Calculated properties

Measurements on unstrained BN (hexagonal, AA' stacking, P63/mmc) find a highest zone-centre phonon of 1367 cm⁻¹ (infrared spectroscopy). Within GFN1-xTB (tight binding), w-boron nitride (under biaxial strain of -2.25% in the (0001) plane) (remark: without LO-TO splitting) is found to have a maximum zone-center phonon frequency (no LO-TO splitting) of 1090 cm^-1.
kotulskite (palladium monotelluride) (space group P6_3/mmc, No. 194) was studied in r2SCAN, where its D(E) averaged from about 0.2 eV below to about 0.2 eV above EF equals 0.474 states/eV per atom and its average Fermi velocity equals 5.948 10⁵ m/s.
Measurements on MnO2 (rutile, P42/mnm) find an ordered moment of 2.34 μB (for Mn, neutron scattering). orthorhombic MnO2 (manganese(IV) oxide) (space group Pnnm, No. 58) was studied in rev-vdW-DF2, where its D(E) averaged from about 0.2 eV below to about 0.2 eV above EF equals 0.215 states/eV per atom and its maximum spin magnetic moment on a single atom equals 2.434 Bohr magnetons.
AuIn2 (space group P-3m1) was studied in PET-OMAD-S (machine-learned potential), where its min. optical phonon freq. at Γ (imag. as negative) equals 68.84 cm^-1.
Within MACE-MPA-0 (machine-learned potential), cubic SnKCsCl6 (space group F-43m, No. 216) (-2.4% uniaxial deformation along [001]) is found to have a ΔE vs. the undeformed cell of 0.584 meV atom⁻¹ and a stress along the uniaxial loading direction (positive for tension) of -0.234 GPa.
rhombohedral MoCrN2 (space group R-3m, No. 166) was studied in MACE-MPA-0 (machine-learned potential) (remark: not the ground state; doubtful: it relaxed to a cell whose proportions differ from the given one's by over 8%; without LO-TO splitting), where its maximum zone-center phonon frequency (no LO-TO splitting) equals 486 cm^-1.
In the lab, CrSb (NiAs type, P63/mmc) at ambient pressure shows a = 4.118, c = 5.471 Å. In the lab, CrSb (hexagonal, P63/mmc) at ambient pressure shows a density of 7.11 g/cm³ (298 K). Within PBEsol, hexagonal CrSb (chromium monoantimonide) (space group P6_3/mmc, No. 194) (at p = 10 GPa) is found to have an a-axis length of 3.836 Å, a c lattice constant of 5.571 Å, a density of 8.129 g/cm^3, a mean nearest-neighbour (NN) spacing of 2.616 Å and a smallest separation between any chromium atom and another atom of 2.616 Å.
Within PBE, ScGaAl2N4 (space group Pm) (+1.6% biaxial strain in the (001) plane) is found to have a min. optical phonon freq. at Γ (imag. as negative) of 156.1 cm^-1, an average ε∞ of 5.608 and a zero-frequency electronic refractive index (directional average) of 2.368.
Within PBEsol, orthorhombic AgLiB2C2 (space group Imm2, No. 44) (remark: doubtful) is found to have a D(E) averaged from about 0.4 eV below to about 0.4 eV above EF of 0.069 states/eV per atom.
Within PET-OMat-S (machine-learned potential), orthorhombic Cu3Ni3Sb2 (space group Pmm2, No. 25) is found to have a ΔEf of 0.0 eV atom⁻¹.
Within HSE06+D3(BJ), monoclinic GeSi2N4 (space group Pm, No. 6) is found to have a calculated min. direct gap of 5.504 eV.
tetragonal Ni2Pt3Co2Pd (space group P4mm, No. 99) was studied in PBEsol, where its calculated band gap equals 0.0 eV.